cobalt zinc silicide (Co2ZnSi) (No. 123) by DFT-r2SCAN => maximum local magnetic moment 0.60 μB, magnetization 0.00 T, abs(P(E_F)) 0.00 %, magnetic energy difference ΔE = E_other − E_FM (lowest-energy other order) -17 meV per magnetic atom
GeN2Th2 (No. 139) by DFT-r2SCAN (remark: the magnetic order is undecided) => maximum local magnetic moment 0.39 μB, magnetization 0.00 T, abs(P(E_F)) 0.00 %, magnetic energy difference ΔE = E_other − E_FM (lowest-energy other order) 0.0 meV per magnetic atom
defect chalcopyrite Ga2Se4Zn by DFT-r2SCAN => energy cost of selenium loss to the elemental solid 0.93 eV per Se atom, first-step mass loss due to Se release 15.2 %
CdCu2GeS3Te (No. 8) by DFT-r2SCAN => bulk modulus K 69 GPa
ZrTiSi2 (Pmc21) by DFT-r2SCAN => shear modulus 98 GPa, Young's modulus (Y) 241 GPa
lithium sulfide (Li2S) (No. 194) by DFT-r2SCAN => formation energy from the elements -1.37 eV per atom [measured: Li2S (Fm-3m): formation enthalpy -441.4 kJ/mol, or -1.525 eV/atom (298 K)]
Ti5Si3 (P63/mcm) by PBEsol+DMFT at 600 K with a fixed double counting, paramagnetic => PM-state E_gap (DMFT) 0.0 eV, correlation-induced mass enhancement calculated with DMFT 1.22, Sommerfeld constant per formula unit calculated within DMFT 12.9 mJ/(mol K²), largest DMFT instantaneous local moment m_inst along the spin quantisation axis 1.64 μB, largest long-time local moment (z component, paramagnetic DMFT) 0.16 μB [measured: band gap 0 eV (metallic, no gap)]
Ni-Cu-Ga compound Ni15Cu4Ga (No. 123) by DFT-r2SCAN => net magnetic moment μ 0.40 μB per atom
rubidium tungsten oxide (Rb2W2O7) (No. 15) by DFT-r2SCAN => net magnetic moment μ 0.00 μB per atom
ZnIn2GeN4 (I-42m) by DFT-r2SCAN => shear modulus 72 GPa, Young's modulus (Y) 187 GPa
BaMg2O8P2 (No. 148) by DFT-r2SCAN => formation energy from the elements -2.97 eV per atom
quadruple perovskite Cu3Fe4NdO12 by r2SCAN+U+rVV10 => bulk modulus K 213 GPa
TiSi2-type Ge2Ti(131) surface by DFT-r2SCAN => surface formation energy 1.32 J/m^2
Y4NiMn3O12 (P-1) by r2SCANh => volume per atom 11.0 Å³ per atom
vanadium manganese iron silicide (VMnFe4Si2) (No. 166) by DFT-r2SCAN => bulk modulus K 243 GPa
scandium chromium oxide (Sc2Cr2O7) (No. 12) by r2SCAN+U => volume per atom 12.5 Å³ per atom